Q: What does LDA give for L12 Pt$_3$Co?
A: The atomic volume is 13.8 Å^3/atom.
When it is measured, the volume is 14.06 Å³/atom (diffraction).

Q: What does HSE06 give for ZnLiCsTe$_2$ [No. 119]?
A: The calculated E$_g$ (direct) is 2.401 eV and the hole effective mass m$_h$* harmonically averaged over directions is 0.488 mₑ.